First-principles data

## ordered Zr0.5Ti0.5Cl2 in P-6m2
r2SCAN+D4 results
volume per atom: 21 Å³ per atom

## As1 Fe2 K1 Se1 in Amm2
r2SCAN results
volume per atom: 22 Å³ per atom

## Lu5Y2Pd4Ag2 in I4/mmm
r2SCAN results
volume per atom: 22 Å³ per atom

## Ca1 P2 Tc2 in I4/mmm
PBEsol results
volume per atom: 16 Å³ per atom

## CaTi2S4 in P2/m
r2SCAN+rVV10 results
volume per atom: 20 Å³ per atom

## Li1 O4 P1 V1 in P4_122
r2SCAN+U results
volume per atom: 9 Å³ per atom

## Au1 K2 in Fd-3m
PBE results
volume per atom: 51 Å³ per atom

## HgKr3 in P63/mmc
r2SCAN+rVV10 results
volume per atom: 42 Å³ per atom

## C2 Mg1 N4 Zn1 in C2/m
HSE06 results
volume per atom: 11 Å³ per atom

## TaNiSi in P-62m
r2SCAN results
volume per atom: 13 Å³ per atom

## B2 Be4 C1 in P-3m1
r2SCAN results
volume per atom: 7 Å³ per atom

## CuMg2TaO5 in Cm
r2SCAN results
volume per atom: 11 Å³ per atom

## Ca1 Si2 Tc2 in I4/mmm
r2SCAN results
volume per atom: 17 Å³ per atom

## Co1 Ge2 H6 Mg6 in Immm
r2SCAN results
volume per atom: 13 Å³ per atom

## Cl1 La2 N1 in R-3m
r2SCAN+rVV10 results
volume per atom: 22 Å³ per atom

## B1 C2 N1 in P222_1
r2SCAN+D4 results
volume per atom: 6 Å³ per atom

## K1 O6 Rb1 Ta2 in Cm
PBE0 results
volume per atom: 13 Å³ per atom

## Br2 I2 In1 K1 in Cc
r2SCAN+rVV10 results
volume per atom: 41 Å³ per atom

## RbPbCl3 in Cmcm
r2SCAN+rVV10 results
volume per atom: 31 Å³ per atom

## Li1 O9 W3 in P4/mmm
r2SCAN results
volume per atom: 13 Å³ per atom

## forsterite (Mg2SiO4) in Pnma
r2SCAN results
volume per atom: 10 Å³ per atom
experimental value: volume 10.34 Å³/atom (296 K, diffraction)

## CaSbO2I in I4mm
r2SCAN results
volume per atom: 21 Å³ per atom

## Ca3 Pb1 S1 in Pm-3m
r2SCAN results
volume per atom: 30 Å³ per atom

## As1 K3 S3 Se1 in R3c
r2SCAN results
volume per atom: 29 Å³ per atom